Computed values

- cubic antiperovskite OSnSr3: PBEsol longitudinal speed of sound in a polycrystal 4.493 km/s, transverse speed of sound in a polycrystal 2.792 km/s, elastic Debye temperature 307.1 K
- rock-salt manganese(II) oxide: MACE-MPA-0 (machine-learned potential) (remark: not the ground state) longitudinal speed of sound in a polycrystal 7.277 km/s, transverse speed of sound in a polycrystal 3.603 km/s, elastic Debye temperature 530.7 K; vs expt.: longitudinal speed of sound = 6.68 km/s (293 K), transverse speed of sound = 3.573 km/s (rock salt, single crystal, 296 K, Hill average from single-crystal constants, ultrasonic pulse), Debye temperature = 525.7 K (298 K, from elastic constants)
- IrPtSi (space group F-43m): PET-OMat-S (machine-learned potential) longitudinal speed of sound in a polycrystal 4.731 km/s, transverse speed of sound in a polycrystal 2.372 km/s, elastic Debye temperature 319.2 K
- cubic barium stannate: SevenNet-l3i5 (machine-learned potential) longitudinal speed of sound in a polycrystal 6.144 km/s, transverse speed of sound in a polycrystal 3.622 km/s, elastic Debye temperature 487.9 K; vs expt.: longitudinal speed of sound = 6150 m/s (cubic perovskite), transverse speed of sound = 3333 m/s (cubic perovskite), Debye temperature = 522 K (cubic, ceramic, from elastic constants, about 95% dense, ultrasonic pulse-echo)
- B2 FeCo (space group Pm-3m): PET-OMat-S (machine-learned potential) longitudinal speed of sound in a polycrystal 5.843 km/s, transverse speed of sound in a polycrystal 3.078 km/s, elastic Debye temperature 454.1 K
- AlGaInP3 (space group Imm2): PBE longitudinal speed of sound in a polycrystal 5.854 km/s, transverse speed of sound in a polycrystal 3.344 km/s, elastic Debye temperature 391.4 K
- HfN (space group F-43m): PBEsol longitudinal speed of sound in a polycrystal 5.417 km/s, transverse speed of sound in a polycrystal 2.816 km/s, elastic Debye temperature 386.1 K; vs expt.: HfN (NaCl type, Fm-3m): Debye temperature = 291 K (298 K, diffraction, X-ray Debye-Waller factors)
- fluorite-type strontium chloride (space group Fm-3m): MACE-MPA-0 (machine-learned potential) longitudinal speed of sound in a polycrystal 4.264 km/s, transverse speed of sound in a polycrystal 2.111 km/s, elastic Debye temperature 229.8 K; vs expt.: longitudinal speed of sound = 4.152 km/s (fluorite, single crystal, 300 K, isotropic Hill average from single-crystal elastic constants, ultrasonic pulse), transverse speed of sound = 2.25 km/s (195 K, orientational average), Debye temperature = 224 K (fluorite, calorimetric, from low-temperature specific heat)
- InGaSb2 (space group F-43m): PET-MAD-S 1.6 (machine-learned potential) longitudinal speed of sound in a polycrystal 3.692 km/s, transverse speed of sound in a polycrystal 2.072 km/s, elastic Debye temperature 216.2 K
- NiPtSi (space group F-43m): SevenNet-0 (machine-learned potential) longitudinal speed of sound in a polycrystal 4.485 km/s, transverse speed of sound in a polycrystal 1.586 km/s, elastic Debye temperature 221.4 K
- FeMnPt6 (space group Fm-3m), with the lattice vectors of MnFeNi6: PET-OMat-S (machine-learned potential) longitudinal speed of sound in a polycrystal 7.229 km/s, transverse speed of sound in a polycrystal 3.472 km/s, elastic Debye temperature 520.2 K
- Al2Ni (space group Fm-3m): SevenNet-0 (machine-learned potential) longitudinal speed of sound in a polycrystal 6.617 km/s, transverse speed of sound in a polycrystal 3.192 km/s, elastic Debye temperature 434.6 K